[PBEsol] wurtzite InSb [P63mc]: compression modulus = 43 GPa [measured: InSb (F-43m): bulk modulus = 46.6 GPa (300 K, from measured elastic constants)]
[PET-MAD-S 1.6 (machine-learned potential)] orthorhombic GaAlNP [Pmm2]: compression modulus = 124 GPa
[PET-OMAD-S (machine-learned potential)] tetragonal Ti₂TaRu₃ [P4/mmm]: compression modulus = 219 GPa
[MACE-MPA-0 (machine-learned potential)] RuNbO4 [Cmmm]: compression modulus = 203 GPa
[PBE] monoclinic HgSb₄ [P2₁/c]: compression modulus = 19 GPa
[PBE] monoclinic Ta₂VMn [P2/m]: compression modulus = 202 GPa
[optB88-vdW] trigonal PtSeTe [P3m1]: compression modulus = 48 GPa
[PBE] Al3P2As [I-4m2]: compression modulus = 77 GPa